DFT results

Q: What does PET-OMAD-S (machine-learned potential) give for yttrium(III) selenide (P2<sub>1</sub>/m, no. 11)?
A: The bulk modulus is 30 GPa.

Task: estimate the RPA@r²SCAN result for AgScSnO4 (I-4).
Answer: formation energy -1.90 eV per atom

Task: estimate the RPA@r²SCAN result for ScTiN (P3m1, no. 156) (remark: doubtful: it includes the strain energy of another functional's geometry).
Answer: formation energy -1.23 eV per atom

Q: What does DFT-r2SCAN give for Sr<sub>2</sub>IrGe (R3m, no. 160)?
A: The theoretical band gap is 0.00 eV.

Task: estimate the DFT-PBEsol result for ordered Sn<sub>0.5</sub>Si<sub>0.5</sub>P (I-42d, no. 122).
Answer: formation energy 0.01 eV per atom

As measured, Ba2BiNbO6 (double perovskite, R-3) has a band gap of 2.8 eV (film, 300 K, UV-vis-NIR absorption).
Q: What does HISS give for Ba<sub>2</sub>BiNbO<sub>6</sub> (R-3, no. 148) (biaxially strained by +2% in the (0001) plane, cell otherwise fixed)?
A: The theoretical band gap is 3.76 eV.

Task: estimate the HSE06+D3(BJ) result for GeSbSe3 (R-3).
Answer: theoretical smallest direct gap 0.366 eV

Task: estimate the DFT-r2SCAN result for ZnCuP (P-62m, no. 189).
Answer: volume 14.0 Å³ per atom

Q: What does DFT-PBEsol give for Cs<sub>3</sub>K<sub>2</sub>AuSb<sub>2</sub> (R-3m, no. 166) (biaxially strained by +2.4% in the (0001) plane, cell otherwise fixed)?
A: The static dielectric constant is 15.3.

Q: What does DFT-PBEsol give for Mg<sub>4</sub>Cd<sub>2</sub>Te<sub>3</sub>S<sub>3</sub> (P1, no. 1)?
A: The formation energy is -0.88 eV per atom.

Q: What does DFT-PBEsol give for Ta<sub>6</sub>AgAu<sub>3</sub> (Amm2, no. 38) (remark: without LO-TO splitting)?
A: The highest zone-center phonon frequency is 183 cm⁻¹.

Q: What does SevenNet-l3i5 (machine-learned potential) give for CrCo2 (P63/mmc)?
A: The volume is 11.0 Å³ per atom.

Task: estimate the WC result for Ba<sub>2</sub>SrNa (F-43m, no. 216).
Answer: density of states within about 0.2 eV of the Fermi level 1.520 states/eV per atom

Q: What does DFT-HSE06 give for Na2SrBiF (P4/mmm)?
A: The formation energy is -1.61 eV per atom.

Task: estimate the DFT-r2SCAN result for ordered Hg<sub>0.2</sub>Zn<sub>0.8</sub>S<sub>0.2</sub>Se<sub>0.8</sub> (R3m, no. 160) (biaxially strained by +1% in the (10-10) plane, cell otherwise fixed).
Answer: theoretical band gap 0.61 eV

Task: estimate the optPBE-vdW result for SrLaYAg (P4mm, no. 99) (in the CaLaYAg lattice) (remark: doubtful).
Answer: mean Fermi velocity 2.743 10⁵ m/s